Computed values

When HgTe (F-43m) is measured, the shear modulus is 14.6 GPa (290 K, Hill average from single-crystal stiffnesses), the Young's modulus is 39.4 GPa (290 K, Hill average from single-crystal stiffnesses), the C11 is 53.6 GPa (zinc blende, 300 K), the C12 is 38.1 GPa (zincblende, 290 K), the C44 is 20.4 GPa (single crystal, 290 K) and the Poisson's ratio is 0.344 (isotropic average of measured elastic constants). With PET-MAD-S 1.6 (machine-learned potential), we obtain for HgTe (space group F-43m) an arithmetic mean of the Voigt and Reuss shear moduli of 9.03 GPa, a VRH-averaged elastic modulus E of 25.10 GPa, an elastic constant C11 of 43.35 GPa, an elastic constant C12 of 35.32 GPa, an elastic constant C44 of 15.40 GPa and a Poisson's ratio from the Hill-averaged bulk and shear moduli of 0.390.